Simulation summary

| Formula | Space group | System | Functional | Remark | Result | lab value |
|---|---|---|---|---|---|---|
| CuIn₃P₂Te₂ | P-4m2, no. 115 | - | r2SCANh | - | calculated E_g^dir 0.82 eV; mass per unit volume 5.42 g/cc; energy above the convex hull of competing phases 13 meV atom⁻¹ | - |
| Ba₂HgO₂I₂ | C2/m, no. 12 | - | HSEsol | - | calculated E_g^dir 4.58 eV; mass per unit volume 6.40 g/cc; energy above the convex hull of competing phases -83 meV atom⁻¹ | - |
| RbNa₂NbO₄ | I-42m, no. 121 | - | DD-RSH-CAM with spin-orbit coupling | - | calculated minimum direct energy gap less the fundamental gap with the dielectric-dependent range-separated hybrid DD-RSH-CAM 0.11 eV | - |
| Mg₂CdSe₃ | Cmc2₁, no. 36 | temperature: 900, bands: hse06, carriers: holes, doping: 19 | AMSET without the carriers' screening of phonons (r2SCAN's bands fitted to HSE06's, with spin-orbit coupling) | - | AMSET-calculated hole mobility μ_h at 900 K 2 cm² V⁻¹ s⁻¹; AMSET-calculated p-type mobility at 900 K along the axis with the second-highest mobility 2 cm² V⁻¹ s⁻¹; fraction of hole scattering due to polar phonons in the pure crystal at 900 K 93 %; intrinsic hole–polar-phonon scattering rate at 900 K 423.6 per ps; hole mobility at p = 10¹⁹ cm⁻³ and 900 K (AMSET) 2 cm² V⁻¹ s⁻¹; electrical conductivity σ computed with AMSET for 10¹⁹ cm⁻³ hole doping at 900 K 4 S/cm | - |
| BiIn₄Te₃ | I4/mmm, no. 139 | - | Ziman's formula (on r2SCAN's electron-phonon coupling, with PBEsol's spin-orbit correction) | - | (1/ρ)(dρ/dT) of the phonon-limited resistivity at 300 K in r2SCAN with any SOC correction 0.341 % per K | - |
| A-site-ordered spinel LiFeCr₄O₈ | - | - | r2SCAN+U | - | mass per unit volume 4.65 g/cc; energy above the convex hull of competing phases -13 meV atom⁻¹ | - |
| HfSe₅ | Cmcm, no. 63 | - | HSE06+D3 | - | HSE06-BTE ratio of four-phonon to total scattering for heat-conducting modes at T = 300 K 9.8 %; κ-weighted median phonon MFP (HSE06, BTE, 300 K) 16.4 nm; fraction of bulk lattice thermal conductivity retained at a grain size of 50 nm at 300 K (HSE06) 69.8 % | - |
| LuScO₂ | R-3m, no. 166 | - | r2SCAN, quasi-harmonic to first order | - | mean linear thermal expansion coefficient at 300 K from r2SCAN 6.6 ppm/K; r2SCAN average linear TEC in the range 300–1000 K 7.7 ppm/K; average Grüneisen parameter at 300 K (r2SCAN) 1.13; constant-volume thermal pressure coefficient at 300 K from the r2SCAN functional 2.46 MPa/K | - |
| Sr2Zn3 | Cmcm | - | r2SCAN meta-GGA | - | mass per unit volume 4.46 g/cc; energy above the convex hull of competing phases 0 meV atom⁻¹; crystal binding energy relative to isolated atoms 1.82 eV per atom; N(E_F) 0.81 per eV per atom | - |
| ZrSnO4 | Cmmm | - | Boltzmann equation in r2SCAN | - | fractional contribution of intermode tunnelling to κ_ph at T = 300 K from the phonon Boltzmann equation in r2SCAN 1.00 %; κ_L,max/κ_L,min at 300 K (r2SCAN, BTE) 1.62; smallest principal value of the lattice thermal conductivity tensor at 300 K from the Boltzmann transport equation with r²SCAN 24.22 W/m·K; mean relative phonon linewidth at 300 K (BTE, r2SCAN) 1.30 %; direction-averaged lattice contribution to the thermal conductivity at 300 K from Boltzmann transport theory at the r2SCAN level 29.75 W/m·K; average lattice thermal conductivity at 300 K for a grain size of 20 nm (r2SCAN) 9.44 W/m·K | - |
| Au₃Tl₂Te₂ | I2₁3, no. 199 | - | r2SCAN+rVV10 | - | bulk modulus K 31 GPa | - |
| Lu2CoGe2 | C2/m | - | PBEsol, Reuss's bound at 300 K | - | B_R (300 K, PBEsol) 105.7 GPa | - |
| Ba₂LaAg₅Se₆ | C2/m, no. 12 | - | HSE06 hybrid DFT | - | calculated bandgap energy 2.0 eV | - |
| NaGaTe₂ | I4/mcm, no. 140 | - | r2SCANh | - | magnetic moment 0.0 μB/atom | - |
| Sc2CBi | P63/mmc | - | r2SCAN, for the best-conducting or the mean polarisation | above a zero of ε1 at 3.46 eV that is too damped to count | energy of the lowest-lying plasmon mode for the most conducting or the mean polarization 6.60 eV | - |
| Zr₅Pb₃Si | P6₃/mcm, no. 193 | - | r2SCAN meta-GGA | - | Drude plasma frequency calculated with r2SCAN 2.70 eV; r2SCAN square-wire resistivity ρ (w = 8 nm, T = 300 K) 46.2 micro-ohm cm; phonon-limited resistivity at 77 K from the Ziman formula (r2SCAN) 10.80 micro-ohm cm; Drude transport lifetime τ_tr at T = 300 K 10.54 fs; temperature coefficient of the phonon-limited resistivity at 300 K in r2SCAN 0.359 % per K; r2SCAN electrical resistivity anisotropy ratio (max/min) 2.63 | - |
| Tm₂C₂Te | C2/m, no. 12 | temperature: 300 | Boltzmann equation in r2SCAN+rVV10 | without scattering by electrons; metallic, and in good metals electrons carry most of the heat; the lattice part leaves out scattering by electrons, so may be too high | direction-averaged lattice thermal conductivity κ_L at 300 K from dispersion-corrected r2SCAN 7.6 W/m·K; smallest principal value of the lattice thermal conductivity tensor at 300 K from the Boltzmann transport equation with r²SCAN 6.96 W/m·K; κ_L,max/κ_L,min at 300 K (r2SCAN, BTE) 1.19 | - |
| (0001) CaCd₂P₂ surface | P-3m1, no. 164 | - | r2SCAN meta-GGA | - | ionization energy 4.1 eV | - |
| RbSr(CO3)F | P-6m2 | - | BSE on r2SCAN | - | linear dichroism at the C 1s absorption edge 26.50 Mb; BSE depth of the lowest-energy C K-edge XAS peak below the CBM 5.5 eV | - |
| magnesite (MgCO3) | R-3c | - | HSE06 hybrid DFT | - | lattice thermal conductivity along the most conductive direction at 300 K from the Boltzmann transport equation with HSE06 15.32 W/m·K; κ_L enhancement of the isotopically pure crystal over natural abundance at 300 K in HSE06 2.51 % | - |
| Y₂AsS | R-3m, no. 166 | - | r2SCAN meta-GGA | - | mass per unit volume 5.16 g/cc; energy above the convex hull of competing phases 2 meV atom⁻¹; crystal binding energy relative to isolated atoms 5.59 eV per atom; N(E_F) 0.30 per eV per atom | - |
| KCuO | I4/mmm, no. 139 | - | r2SCAN+U+rVV10 | - | cell volume per atom 19 Å^3/atom | volume = 19.82 Å³/atom (diffraction) |
| Fe₂Co₄GaSi | P4/mmm, no. 123 | - | r2SCAN meta-GGA | - | magnetic moment 1.4 μB/atom | - |
| Mg30ZnNiO32 | P4/mmm | - | r2SCAN+U | - | mass per unit volume 3.81 g/cc; energy above the convex hull of competing phases 3 meV atom⁻¹ | - |
| Sc3ZrN4 | Cmmm | - | r2SCAN meta-GGA | - | λ × mean-squared phonon energy from r2SCAN (SOC correction included, if any) 777 meV²; r2SCAN logarithmically averaged phonon energy ħω_log, with the spin-orbit coupling correction if any 46.9 meV | - |
| ScPd₅Sb | P4/mmm, no. 123 | - | the Boltzmann equation for a metal (on r2SCAN's electron-phonon coupling, with PBEsol's spin-orbit correction) | - | electron mean free path λ at 300 K (r2SCAN, with any SOC correction) 24.2 nm; ρ_ph(300 K) 16.49 micro-ohm cm; r2SCAN resistivity of a square wire of width 8 nm at 300 K, including any spin-orbit correction 42.2 micro-ohm cm; Drude relaxation time at 300 K (r2SCAN, with any spin-orbit correction) 30.7 fs; resistivity along the most resistive direction divided by that along the least resistive (r²SCAN, any spin-orbit correction included) 1.60; phonon-limited resistivity at 300 K along the most conductive direction (r2SCAN, with any spin-orbit correction) 12.37 micro-ohm cm | - |
| Cr3MoO6 | R3 | - | r2SCAN+U | - | mass per unit volume 5.63 g/cc; energy above the convex hull of competing phases 15 meV atom⁻¹ | - |
| ZrTi₂Bi | P4₂/mmc, no. 131 | - | r2SCAN+rVV10, for the best-conducting or the mean polarisation | above a zero of ε1 at 1.08 eV that is too damped to count | energy of the lowest-lying plasmon mode for the most conducting or the mean polarization 17.57 eV | - |
| TaNb₂B₂ | P4/mbm, no. 127 | - | r2SCAN meta-GGA | - | bulk modulus K 255 GPa | - |
| CaY₂Te₄ | Pnma, no. 62 | temperature: 300 | Boltzmann equation in r2SCAN | - | r²SCAN-calculated mean κ_ph at 300 K 1.67 W/m·K; smallest principal value of the lattice thermal conductivity tensor at 300 K from the Boltzmann transport equation with r²SCAN 1.20 W/m·K; κ_L,max/κ_L,min at 300 K (r2SCAN, BTE) 1.99; mean relative phonon linewidth at 300 K (BTE, r2SCAN) 1.82 %; fractional contribution of intermode tunnelling to κ_ph at T = 300 K from the phonon Boltzmann equation in r2SCAN 11.49 % | - |
| Pr₂Ni₃Ge₅ | Ibam, no. 72 | - | r2SCAN meta-GGA | - | bulk modulus K 113 GPa | - |
| BaCu₂Al₃ | Cmcm, no. 63 | - | r2SCAN meta-GGA | - | calculated bandgap energy 0.0 eV | - |